| crystal | space group | system | observed | theory | calculated band-gap energy [eV] |
|---|---|---|---|---|---|
| HfS2 | Pbcn | - | HfS2 (C6): band gap = 1.96 eV (indirect) | MS-B86bl | 1.18 |
| MoO2S2Tl2 | #15 | on the lattice of K2MoO2S2 | - | HSE06 hybrid DFT | 2.79 |
| copper selenophosphate | #215 | -1% biaxial strain in the (001) plane | unstrained Cu3PSe4 (Pmn21): band gap = 1.35 eV (optical band gap) | MGGAC | 0.00 |
| BCuS2 | #122 | - | optical gap = 3.61 eV (at an unstated temperature, by diffuse reflectance, on a powder) | HSE06 hybrid DFT | 2.79 |
| NiAs-type aluminum arsenide | #194 | +2.4% biaxial strain in the (0001) plane, other dimensions held | unstrained AlAs (F-43m): band gap = 2.16 eV (298 K) | HSE06 hybrid DFT | 0.00 |
| GaB3N2As2 | Imm2 | on the lattice of GaB3N2P2 | - | HSE06+D3(BJ) | 0.91 |
| I6Pb2Zn | #162 | - | - | SCAN+rVV10 | 2.29 |
| SiBr2Cl | C2/m | - | - | HSE06+D3 | 5.45 |
| BeCd2SeTe3Zn | #38 | - | - | HSE06 hybrid DFT | 1.62 |
| LiPdSc2 | #71 | - | - | HSE06 hybrid DFT | 0.00 |
| Ge2S2SeTe | #156 | - | - | rVV10 | 0.00 |
| wurtzite beryllium oxide | - | +1% uniaxial strain along [11-20] | unstrained BeO (wurtzite, P63mc): band gap = 10.6 eV | GGA-PBEsol | 7.44 |